Crystal, Space group, Case, Theory, Theoretical DD-RSH-CAM band gap [eV], expt.
SrSi6N8, Imm2, -, DD-RSH-CAM, 5.39, "band gap 3.6 eV (powder, diffuse reflectance edge)"
Bi2OSe2, P4/nmm, -, DD-RSH-CAM, 0.90, -
ZnAl2GeN4, "I-42m, tetragonal", -, DD-RSH-CAM, 4.92, -
ordered Mg0.2Zn0.8Te, "P3m1, trigonal", -, DD-RSH-CAM, 2.71, -
zinc-blende aluminum arsenide, -, -, DD-RSH-CAM, 2.25, "band gap 2.13 eV (zincblende, 300 K, indirect)"
ordered Mg0.75Zn0.25S, "P-43m, cubic", -, DD-RSH-CAM, 5.10, -
wurtzite-derived Mg2PN3, -, -, DD-RSH-CAM, 6.02, "optical gap 5.0 eV (at an unstated temperature, by diffuse reflectance spectroscopy)"
wurtzite-stannite copper cadmium germanium sulfide, -, -, DD-RSH-CAM, 2.26, "band gap 2.05 eV (orthorhombic wurtzite-like, quoted from earlier experiment)"
BeGeN2, "Pna21, orthorhombic", -, DD-RSH-CAM, 5.75, "BeGeN2 (Pmc21): band gap 4.9 eV (powder, diffuse reflectance)"
strontium thiocyanate (Sr(SCN)2), "C2/c, monoclinic", -, DD-RSH-CAM, 6.59, -
CaB2C2, "I4/mcm, tetragonal", -, DD-RSH-CAM, 0.96, -
BiSbS3, "Pnma, orthorhombic", -, DD-RSH-CAM, 1.51, -
ordered Mg0.75Cd0.25Se, "P-43m, cubic", -, DD-RSH-CAM, 3.85, -
scandium oxysulfide (Sc2O2S), "P63/mmc, hexagonal", -, DD-RSH-CAM, 3.81, -
Co2Si-type distrontium germanide, -, atoms: as cut, DD-RSH-CAM, 0.75, -
Zn2AlO2N, Cmc21, -, DD-RSH-CAM, 4.38, -
Cu2InAlSe4, "I-4, tetragonal", -, DD-RSH-CAM, 2.25, -
MgAl2GeN4, "Pmn21, orthorhombic", -, DD-RSH-CAM, 5.66, -